Computed values

Crystal, Symmetry, System, Theory, Remark, Result, experiment
LuNiZn, Pnma, -, PBE, -, maximum atom-resolved spin moment 0.000 Bohr magnetons, -
VSSe, -, 2D form, WC, -, maximum atom-resolved spin moment 0.802 Bohr magnetons, -
Sr2Cu2VF12, P-1, -, r2SCAN, -, maximum atom-resolved spin moment 0.970 Bohr magnetons, -
CsFeS2, Immm, uniaxial [010] strain of +1.5%, r2SCAN, -, maximum atom-resolved spin moment 3.272 Bohr magnetons; strain energy 0.762 meV/atom; axial stress under uniaxial loading (tensile positive) 0.527 GPa, -
CdI2-type manganese(II) iodide, -, -, rev-vdW-DF2, not the ground state, maximum atom-resolved spin moment 4.338 Bohr magnetons, "ordered moment = 4.6 μB (CdI2 type, for Mn, helimagnetic phase)"
Ni3SO6, R-3, -, PBE+U, -, maximum atom-resolved spin moment 1.770 Bohr magnetons, -
tolbachite (copper(II) chloride), C2/m, applied [100]–[010] shear of +4.5%, r2SCANh, -, maximum atom-resolved spin moment 0.593 Bohr magnetons, "CuCl2 (C2/m): ordered moment = 0.5 μB (for Cu, at 2 K, by neutron diffraction, on a powder)"
rubidium nickel fluoride (RbNiF3), Pm-3m, -, mBJ, -, maximum atom-resolved spin moment 1.824 Bohr magnetons, -
NaCoF4, Cmmm, -, LDA+U, -, maximum atom-resolved spin moment 3.212 Bohr magnetons, -
CuAuReCl6, R3, -, LDA, -, maximum atom-resolved spin moment 1.551 Bohr magnetons, -
IrCr2O6, P42/mnm, -, PBE+U, -, maximum atom-resolved spin moment 2.820 Bohr magnetons, -
MnZnO3, R32, -, AM05, -, maximum atom-resolved spin moment 2.257 Bohr magnetons, -
Cr2O3, R-3c, -1% biaxial strain in the (0001) plane, PBEsol, -, "maximum atom-resolved spin moment 2.403 Bohr magnetons; strain energy 1.544 meV/atom; average in-plane normal stress (+ tensile, − compressive) -2.381 GPa", "unstrained Cr2O3 (corundum, R-3c): ordered moment = 2.8 μB (for Cr, neutron diffraction)"
KEuHfCrO6, F-43m, -, HSE06, -, maximum atom-resolved spin moment 6.572 Bohr magnetons, -
CoZnO2, P-4m2, -, r2SCAN, -, maximum atom-resolved spin moment 2.315 Bohr magnetons, -
Sr4V2TlO9, Fmm2, -, PBE+U, -, maximum atom-resolved spin moment 0.830 Bohr magnetons, -
Sr4V2BiO9, Cm, -, PBE+U, -, maximum atom-resolved spin moment 1.240 Bohr magnetons, -
PbFe2HfO6, R3, -, PBEsol, -, maximum atom-resolved spin moment 3.674 Bohr magnetons, -
sodium ferrite (NaFeO2), R-3m, FM spin arrangement, rSCAN, -, maximum atom-resolved spin moment 4.118 Bohr magnetons, "NaFeO2 (β, Pna21): ordered moment = 4.2 μB (for Fe, 290 K)"
FeS, Cmme, on the lattice of FeSe, rev-vdW-DF2, -, maximum atom-resolved spin moment 0.377 Bohr magnetons, unstrained FeS (P-62c): ordered moment = 3.21 μB (for Fe)
Ge2MoCrTe6, -, 2D form, rVV10, -, maximum atom-resolved spin moment 3.141 Bohr magnetons, -
Y2NiIn8, P4/mmm, -, PBE, -, maximum atom-resolved spin moment 0.000 Bohr magnetons, -
Rb4MnNi3F12, R-3m, -, PBE+U, -, maximum atom-resolved spin moment 4.660 Bohr magnetons, -
Sr2MnTeO6, I4/m, -, HSE06, not the ground state, maximum atom-resolved spin moment 4.129 Bohr magnetons, -
Li3BiCo2O6, C2/m, -, r2SCAN, -, maximum atom-resolved spin moment 2.680 Bohr magnetons, -
La3FeAl2O9, P4/mmm, -, r2SCAN, "doubtful: the k-mesh, or the interpolation on it, may be too coarse", maximum atom-resolved spin moment 3.886 Bohr magnetons, -
MnSe2O6, P21/c, -1.5% uniaxial strain along [001], r2SCANh, -, maximum atom-resolved spin moment 2.903 Bohr magnetons, -
Zn4CrAlO7, P63/mmc, -, r2SCAN, -, maximum atom-resolved spin moment 2.980 Bohr magnetons, -
Ag4NiO3, C2/c, -, r2SCAN, -, maximum atom-resolved spin moment 1.580 Bohr magnetons, -
Sb2Sr2CaFe2O8, I4/mmm, -, HSE06, -, maximum atom-resolved spin moment 3.493 Bohr magnetons, -
BiVTe3, -, "2D form, at the lattice parameters of BiSbTe3", HSE03, -, maximum atom-resolved spin moment 2.441 Bohr magnetons, -
Sr2HfMnO6, P4/mmm, P4/mmm symmetry prior to optimization, r2SCAN, not the ground state, maximum atom-resolved spin moment 2.865 Bohr magnetons, -